Simulation summary

| Crystal | Symmetry | Functional | Mean atomic volume [Å3/atom] | observed |
|---|---|---|---|---|
| strontium zinc oxide | Pnma | PBEsol | 14 | volume 13.90 Å³/atom (diffraction) |
| GaB$_7$N$_8$ | P3m1 | r²SCAN | 7 | - |